DFT results

Q: What does r2SCAN give for H<sub>4</sub>MgTa<sub>3</sub> (P2/m, No. 10)?
A: The volume is 10.6 Å³ per atom.

Task: estimate the r2SCAN result for CsCl-type LuPd (Pm-3m).
Answer: formation energy -0.94 eV per atom

Q: What does r2SCAN give for BiCsO<sub>3</sub>Sr (P3, No. 143)?
A: The volume is 22.7 Å³ per atom.

Q: What does r2SCAN give for LiPS4 (C2/m)?
A: The density is 1.86 g/cm³, the energy above competing phases is 26 meV/atom and the cohesive energy is 3.35 eV/atom.

Task: estimate the r2SCAN result for NbO<sub>8</sub>TlV<sub>2</sub> (Pc, No. 7).
Answer: formation energy -2.42 eV per atom

Q: What does r2SCAN give for Cu<sub>3</sub>InPd<sub>2</sub>Zn<sub>4</sub> (R3m, No. 160)?
A: The net magnetic moment is 0.00 μB per atom.

Q: What does r2SCAN+rVV10 give for BeCdSi2As4 (Pc)?
A: The lowest optical vibration at Γ is 53 cm⁻¹ and the highest vibration at Γ, with the longitudinal shift is 510 cm⁻¹.

Q: What does an independent-particle absorption spectrum (r2SCAN+rVV10, shifted to HSE06's gap) give for α-PdCl2 (Pnnm)?
A: The electronic permittivity by independent particles is 4.84, the spread of the onset of absorption between polarisations is 0.07 eV and the calculated height of the onset of absorption above the band gap is 0.51 eV.

Task: estimate the r2SCAN result for barium tetraborate (Ama2, No. 40).
Answer: net magnetic moment 0.00 μB per atom

Q: What does r2SCAN, of the electrons alone give for Br<sub>6</sub>Cu<sub>2</sub>RbRh (P-31m, No. 162)?
A: The birefringence is 1.349 and the refractive index is 2.679.

Q: What does r2SCAN give for BeSiTi (P6<sub>3</sub>/mmc, No. 194)?
A: The phonon-limited resistivity at 300 K along the best direction in r2SCAN is 10.58 μΩ cm, the ratio of the highest to the lowest resistivity by direction in r2SCAN is 1.42, the phonon-limited resistivity at 77 K by Ziman's formula is 0.97 μΩ cm, the rise of the phonon-limited resistivity with temperature at 300 K in r2SCAN is 0.44 % per K, the Drude lifetime of the electrons at 300 K in r2SCAN is 32.7 fs and the plasma energy in r2SCAN is 3.37 eV.

Q: What does r2SCAN give for Li<sub>2</sub>OsPt (P-6m2, No. 187)?
A: The volume is 13.6 Å³ per atom.

Task: estimate the r2SCAN+D4 result for AgBiCl<sub>2</sub>Se (Cmcm, No. 63).
Answer: volume 25.2 Å³ per atom

Q: What does an optimally tuned hybrid (PBE-based) give for HgRbScSe<sub>3</sub> (Cmcm, No. 63)?
A: The tuned share of exact exchange at short range is 28.2 % and the spread of the Wannier function that it's tuned on is 6.18 Å².

Q: What does r2SCAN give for CoN<sub>3</sub>Sr<sub>3</sub> (P6<sub>3</sub>/m, No. 176)?
A: The formation energy is -0.70 eV per atom.

Task: estimate the r2SCAN+rVV10 result for RbTl2BSe3 (P21/c).
Answer: formation energy -0.62 eV per atom

Q: What does r2SCAN+rVV10 give for AlGeMg (P4/nmm, No. 129)?
A: The formation energy is -0.06 eV per atom.

Task: estimate the r2SCAN+U result for LiCo3O5 (Cm).
Answer: static dielectric constant 12.1

Task: estimate the r2SCAN result for AgInSe<sub>4</sub>Si (I-4, No. 82).
Answer: formation energy -0.53 eV per atom

Task: estimate the PBEsol, quasi-harmonic to first order result for Ba<sub>3</sub>CuHg<sub>2</sub>Mg<sub>3</sub> (P-62m, No. 189).
Answer: mean linear thermal expansion at 300 K by PBEsol 24.4 10⁻⁶/K, mean Grüneisen parameter at 300 K by PBEsol 1.47 and thermal pressure coefficient at 300 K by PBEsol 2.02 MPa/K

Task: estimate the r2SCAN+rVV10 result for S<sub>2</sub>SnV (P-6m2, No. 187).
Answer: largest atomic moment 0.74 μB, magnetisation 0.00 T, size of the spin polarisation at Fermi level 0.0 % and lead of parallel spins over the best other order -11 meV per magnetic atom

Task: estimate the PBEsol result for RhAs2 (Pa-3).
Answer: formation energy -0.39 eV per atom

Q: What does a calculation of effective masses (r2SCAN on HSE06's structure, without spin-orbit coupling) give for Cu2ZnSiSe4 (I-4)?
A: The mean hole mass is 1.01 mₑ, the density-of-states mass of the electrons is 0.14 mₑ, the electron mass in the lightest direction is 0.15 mₑ, the electron mass in the heaviest direction is 0.15 mₑ, the electrons' distance to the next band at their edge is 0.98 eV and the density-of-states mass of the holes is 1.85 mₑ.

Experimentally, ThO2 (Fm-3m) has a highest zone-centre phonon of 466 cm⁻¹ (by Raman spectroscopy, on a single crystal).
Task: estimate the r2SCAN result for cotunnite-type thorium oxide (remark: without LO-TO splitting).
Answer: highest zone-center phonon frequency 602 cm⁻¹

Q: What does r2SCAN+rVV10 give for CsGaPd<sub>5</sub>Te<sub>2</sub> (P4/mmm, No. 123)?
A: The volume is 22.1 Å³ per atom.

Task: estimate the r2SCAN+rVV10 result for Cs2CdGeTe4 (I-42m).
Answer: shear modulus 10 GPa and Young's modulus 25.5 GPa

Q: What does PET-OMAD, anharmonic (SCPH) (on a structure that the potential relaxed and DFT didn't) give for Cd<sub>4</sub>KP<sub>3</sub> (R-3m, No. 166) (temperature: 300)?
A: The lowest static frequency in the superlattice at 300 K by SCPH in a learned potential is -6 cm⁻¹, the static frequency of the softest mode that doubles the cell at 300 K by SCPH in a learned potential is 23 cm⁻¹, the static frequency of the lowest optical mode at Γ, if it's polar, at 300 K by SCPH in a learned potential is 39 cm⁻¹, the anharmonicity σ at 300 K by SCPH in a learned potential is 0.34, the vibrational free energy at 300 K by SCPH in a learned potential is -44.4 meV per atom and the temperature from which it is stable by SCPH in a learned potential is 400 K.

Task: estimate the PBE, for the best-conducting or the mean polarisation result for BiSn<sub>2</sub>Sr (P4/mmm, No. 123) (wavelength: 633, thickness: 10).
Answer: energy of the lowest plasmon for the best-conducting or the mean polarisation 11.85 eV

Q: What does r2SCAN+rVV10 give for BaO<sub>3</sub>Po (P2<sub>1</sub>/m, No. 11)?
A: The density is 6.96 g/cm³, the energy above competing phases is 50 meV/atom and the cohesive energy is 4.63 eV/atom.

Q: What does r2SCAN give for Hf<sub>5</sub>Te<sub>4</sub> (I4/m, No. 87)?
A: The width of the hyperbolic range of photon energy is 0.00 eV, the chroma C* is 8, the lightness L* is 72, the redness a* is 1, the yellowness b* is 8 and the least plasma energy over polarisations is 2.69 eV.

Task: estimate the PBEsol result for Os<sub>2</sub>Pa (I-42d, No. 122).
Answer: rise of pressure for each kelvin at fixed volume and 300 K by PBEsol 5.66 MPa/K and absolute value of the mean linear thermal expansion at 300 K by PBEsol 7.5 10⁻⁶/K

Task: estimate the r2SCAN result for NaBaP (P-62m).
Answer: electronic permittivity 7.29, lowest optical vibration at Γ 67 cm⁻¹, highest vibration at Γ, with the longitudinal shift 258 cm⁻¹ and mean frequency of the polar vibrations 153 cm⁻¹